Simulation summary

Within DFT (PBEsol), Sb substituting for As in InGa3P3As in R3m (1 in 4) is found to have a computed ε(lowest unoccupied) − ε(highest occupied) of 0.000 eV.
A (101) film of ScTa2Ga4 (about 13 Å thick (on the ordered crystal's own axes)) was studied in DFT (r2SCAN), where its E<sub>vac</sub> − E<sub>F</sub> equals 4.58 eV.
Within optB88-vdW, the (001) surface of Ag8Cu in P-1 (12.2 Å film) (remark: doubtful: it includes the strain energy of another functional's geometry) is found to have a surface energy σ of 1.22 J/m².
The (010) surface of Sr2ScBiO6 in P21/c (11.6 Å film) was studied in DFT (PBEsol), where its electron affinity χ equals 4.77 eV.
CoIrAl2O8 in Immm was studied in LDA+U, where its computed bandgap energy equals 0.00 eV.
A neutral Al vacancy defect (VAl) (site 3 of 5) in Ag<sub>3</sub>Al<sub>5</sub> in P1 (32 atoms per supercell) was studied in r²SCAN-L (remark: doubtful), where its DOS within ~0.4 eV of E<sub>F</sub> equals 0.342 states/eV per atom.
Within SOGGA, MoAl in P4/nmm is found to have an E<sub>form</sub> of -0.22 eV/atom.
The (0 0 1) surface plane of Ag<sub>8</sub>In<sub>2</sub>Sn in C2/m (d<sub>slab</sub> = 12.7 Å) was studied in DFT (r2SCAN), where its DOS within ~0.2 eV of E<sub>F</sub> equals 0.332 states/eV per atom.
A neutral Ga vacancy (next to 2 Ga and 10 V) in V5Ga3 in I-4m2 (32-atom cell, V-rich) was studied in r²SCAN+D3(BJ), where its energy of formation equals 2.51 eV.
Within hybrid DFT (HSE06), a neutral C interstitial in La2YSb2 in P4/mbm (30-atom cell, from the pure elements) (remark: doubtful: it includes the strain energy of another functional's geometry) is found to have an energy of formation of -0.47 eV.
Within DFT (r2SCAN), Mg3CdSe4 in P-43m is found to have a unit-cell parameter a of 5.992 angstrom.
Within r²SCAN+D3(BJ), a substitutional Ag impurity (AgMg) in hcp magnesium (1 out of 36) is found to have a DOS within ~0.4 eV of E<sub>F</sub> of 0.350 states/eV per atom.
Within OFR2, neutral B in an interstitial position (B<sub>i</sub>) in ScHf<sub>6</sub>N<sub>8</sub> in Fm-3m (60 atoms per supercell) (remark: doubtful) is found to have a DOS within ~0.4 eV of E<sub>F</sub> of 0.179 states/eV per atom.
A neutral Rh vacancy defect (VRh) in a sheet of RhGaSe<sub>3</sub> (20 atoms per supercell) was studied in DFT (r2SCAN) (remark: doubtful: the cell, or its vacuum, may be too small for this result), where its total magnetization of the cell equals 1 Bohr magnetons and its highest spin moment of any atom equals 0.264 Bohr magnetons.
Within DFT (r2SCAN), YZnGa<sub>2</sub> in P4/mmm is found to have a unit-cell parameter a of 4.233 angstrom and a unit-cell edge length c of 4.188 angstrom.
Within hybrid DFT (HSE06), the (010) surface of SrAu2SnS4 in I222 (15.2 Å film) is found to have an E<sub>vac</sub> − E<sub>VBM</sub> of 6.01 eV.
Within PET-OMat-S (machine-learned potential), a neutral Nb vacancy (site 2 of 3) in Nb10Si7 in P-31m (34-atom cell, Nb-rich) is found to have an energy of formation of 2.25 eV.
The (1 1 0) surface plane of Sr<sub>2</sub>Sn<sub>3</sub>O<sub>8</sub> in C2/m (d<sub>slab</sub> = 11.1 Å) was studied in r²SCAN+D3(BJ)-ATM, where its E<sub>vac</sub> − E<sub>VBM</sub> equals 5.70 eV.
Within hybrid DFT (HSE06), Pt incorporated on the Zr sublattice (PtZr) in zirconia (ZrO<sub>2</sub>) in Pca2<sub>1</sub> (1 out of 16) is found to have a mean distance between the dopant and its 7 nearest neighbours of 2.166 angstrom and a volumetric strain based on volume per atom of 1.232 %.
As incorporated on the Sb sublattice (AsSb) in In<sub>3</sub>AlP<sub>2</sub>Sb<sub>2</sub> in Cmm2 (1 out of 8) was studied in hybrid DFT (HSE06), where its computed width of the largest electronic gap close to E<sub>F</sub> equals 0.758 eV and its computed ε(lowest unoccupied) − ε(highest occupied) equals 0.758 eV.
Within vdW-DF3-opt2, zirconium germanate (ZrGeO<sub>4</sub>) in I4<sub>1</sub>/a is found to have a V/N of 10.6 Å3/atom. Experiment gives it a volume of 10.41 Å³/atom (diffraction).
A slab model of the (101) surface of SrNi<sub>2</sub>Ga<sub>2</sub> (~12 Å thick, indexed on the ordered crystal's axes, outermost Ga replaced by In) was studied in HISS+SOC, where its computed bandgap energy equals 0.00 eV.
The (11-20) surface of YGaSe2 in R-3m (6.0 Å film) was studied in DFT (r2SCAN), where its electron affinity χ equals 3.56 eV.
Al3BAs3P in Cm was studied in PET-MAD-S 1.6 (machine-learned potential), where its longitudinal wave speed c<sub>L</sub> in a polycrystal equals 6.499 km/s, its transverse acoustic velocity v<sub>T</sub> in polycrystalline form equals 3.870 km/s and its elastic Debye temperature θ<sub>D</sub> equals 471.3 K.